First-principles data

r2SCAN run on Ga2InAs3 (space group Pmm2) finished: lattice parameter a = 4.100 angstrom, b-axis length = 12.35 angstrom, c = 5.826 angstrom
PBEsol run on cadmium selenide, (10-10) film, thickness: approx. 11 Å finished: lattice parameter a = 4.308 angstrom, b-axis length = 7.030 angstrom, avg. NN distance rNN = 2.590 angstrom, distance between the outermost atomic planes = 9.237 angstrom
PBEsol run on Mn4V3Si (space group R-3m), substitutional W on the vanadium site (8-fold site), 1/12 substitution finished: lattice parameter a = 3.992 angstrom, c = 19.68 angstrom, average distance from the dopant site to its 8 nearest neighbors = 2.466 angstrom, volumetric strain based on volume per atom = 0.918 %
r2SCAN run on wurtzite cadmium telluride, substitutional Ga on the Cd site, 1/18 substitution finished: lattice parameter a = 4.632 angstrom, c = 7.595 angstrom, average distance from the dopant site to its 4 nearest neighbors = 2.798 angstrom, volumetric strain based on volume per atom = 0.019 %
r2SCAN run on SnZnRh (space group F-43m), substitutional Ni on the Zn site, 1/8 substitution finished: lattice parameter a = 6.058 angstrom, average distance from the dopant site to its 4 nearest neighbors = 2.589 angstrom, volumetric strain based on volume per atom = -0.839 %
r2SCAN run on MgScNiCu (space group F-43m) finished: lattice parameter a = 6.257 angstrom
r2SCAN run on Ni2HfSi2 (space group I4/mmm), substitutional Ge on the Si site, 1/18 substitution finished: lattice parameter a = 3.733 angstrom, c = 9.622 angstrom, average distance from the dopant site to its 5 nearest neighbors = 2.315 angstrom, volumetric strain based on volume per atom = 0.449 %
r2SCAN run on Al2Zn4Sc3 (space group C2/m) finished: lattice parameter a = 9.919 angstrom, b-axis length = 4.336 angstrom, c = 8.203 angstrom, density ρ = 4.732 g/cm3, avg. NN distance rNN = 2.628 angstrom, angle between the a and c axes of the conventional cell = 116.4 degrees
HSE06 run on NbK3O2S2 (space group Fmm2) finished: lattice parameter a = 9.361 angstrom, b-axis length = 10.35 angstrom, c = 9.181 angstrom, density ρ = 2.287 g/cm3, avg. NN distance rNN = 2.289 angstrom, minimum interatomic distance = 1.785 angstrom
r2SCAN run on VTaGe (space group P-62m), substitutional Sn on the vanadium site, 1/9 substitution finished: lattice parameter a = 6.814 angstrom, c = 3.501 angstrom, average distance from the dopant site to its 12 nearest neighbors = 2.879 angstrom, volumetric strain based on volume per atom = 1.714 %
r2SCAN+rVV10 run on WMo3S4Se4 (space group Imm2), As substituting for S (next to 2 Mo and 1 W), 12.5% As finished: lattice parameter a = 3.254 angstrom, b-axis length = 25.51 angstrom, c = 5.630 angstrom, average distance from the dopant site to its 3 nearest neighbors = 2.535 angstrom, volumetric strain based on volume per atom = -0.071 %
r2SCAN run on AuNaTe (space group P6_3/mmc) finished: lattice parameter a = 4.662 angstrom, c = 8.465 angstrom [lab value: a = 4.567, c = 8.483 Å (diffraction)]
HSE06 run on Al2AgLiS4 (space group I-4), substitutional Sb on the S site, 1/16 substitution finished: lattice parameter a = 5.706 angstrom, c = 10.39 angstrom, average distance from the dopant site to its 4 nearest neighbors = 2.662 angstrom, volumetric strain based on volume per atom = 2.627 %
r2SCAN run on ZnHgBe2Te4 (space group P3m1), substitutional As on the Te site (next to 1 Be and 3 Zn), 1/16 substitution finished: lattice parameter a = 4.170 angstrom, c = 14.11 angstrom, average distance from the dopant site to its 4 nearest neighbors = 2.339 angstrom, volumetric strain based on volume per atom = -2.099 %
r2SCAN run on MgTe2 (space group Pnnm), Li substituting for Mg, 1 in 16 finished: lattice parameter a = 5.815 angstrom, b-axis length = 7.143 angstrom, c = 4.389 angstrom, average distance from the dopant site to its 6 nearest neighbors = 2.942 angstrom, volumetric strain based on volume per atom = -0.527 %
r2SCAN run on PdTi4 (space group I4/mmm), substitutional Nb on the Ti site (next to 1 Pd and 13 Ti), 1/20 substitution finished: lattice parameter a = 3.131 angstrom, c = 16.79 angstrom, average distance from the dopant site to its 14 nearest neighbors = 3.012 angstrom, volumetric strain based on volume per atom = -0.037 %
r2SCAN run on InAuPt6 (space group P4/mmm) finished: lattice parameter a = 3.991 angstrom, c = 8.054 angstrom
r2SCAN run on layered lithium chromium oxide, substitutional F on the O site, 1/14 substitution (remark: not the ground state) finished: lattice parameter a = 2.941 angstrom, c = 14.32 angstrom, average distance from the dopant site to its 6 nearest neighbors = 2.154 angstrom, volumetric strain based on volume per atom = 1.746 %
r2SCAN+D3(BJ) run on AlSCl (space group C2/m), Te substituting for S, 1 in 12 finished: lattice parameter a = 13.78 angstrom, b-axis length = 3.672 angstrom, c = 6.518 angstrom, average distance from the dopant site to its 3 nearest neighbors = 2.610 angstrom, volumetric strain based on volume per atom = 3.645 %
r2SCAN run on YLaPS (space group R3m) finished: lattice parameter a = 4.087 angstrom, c = 20.17 angstrom, density ρ = 4.964 g/cm3, avg. NN distance rNN = 2.852 angstrom, minimum interatomic distance = 2.809 angstrom
r2SCAN run on In2AlPAs2 (space group P3m1), Ge substituting for Al (next to 1 As and 3 P), 1 in 8 finished: lattice parameter a = 4.180 angstrom, c = 20.42 angstrom, average distance from the dopant site to its 4 nearest neighbors = 2.548 angstrom, volumetric strain based on volume per atom = 0.453 %
HSE06 run on CuLuO3 (space group Pnma) finished: lattice parameter a = 6.233 angstrom, b-axis length = 6.821 angstrom, c = 5.167 angstrom, density ρ = 8.663 g/cm3, avg. NN distance rNN = 1.906 angstrom, minimum interatomic distance = 1.808 angstrom
r2SCAN run on NiAs-type titanium monoselenide, substitutional Zr on the Ti site, 1/18 substitution finished: lattice parameter a = 3.436 angstrom, c = 6.784 angstrom, average distance from the dopant site to its 6 nearest neighbors = 2.671 angstrom, volumetric strain based on volume per atom = 1.089 %
HSE06 run on Zr3Y4O12 (space group P-1), substitutional S on the O site (site 1 of 6), 1/24 substitution finished: lattice parameter a = 6.285 angstrom, b-axis length = 6.464 angstrom, c = 6.562 angstrom, average distance from the dopant site to its 3 nearest neighbors = 2.557 angstrom, volumetric strain based on volume per atom = 2.351 %